PET-OMat-S (machine-learned potential) predicts that Cr2 Mn1 Ta3 (No. 65) has a V/N of 14.7 Å^3/atom.
GGA-PBEsol gives Au3 Cu2 Mg2 (No. 107) a V/N of 15.7 Å^3/atom.
r²SCAN gives ordered Ta0.25Nb0.75Ni4Al (No. 215) a V/N of 12.2 Å^3/atom.
GAM predicts that MoSi3C4 (Fmm2) has a V/N of 11.2 Å^3/atom.
r²SCAN+D3(BJ) gives Hf3 Se4 Te2 (No. 12) a V/N of 27.5 Å^3/atom.
MACE-MPA-0 (machine-learned potential) gives Cu2 Li1 Si1 (No. 225) a V/N of 11.9 Å^3/atom. In the lab, it shows a volume of 12.04 Å³/atom (diffraction).
r²SCAN+D3(BJ)-ATM gives Ca3 Ga1 In2 Mg3 (No. 189) a V/N of 25.9 Å^3/atom.
GGA-PBEsol predicts that Nb1 Se8 V1 Y2 (No. 82) has a V/N of 24.8 Å^3/atom.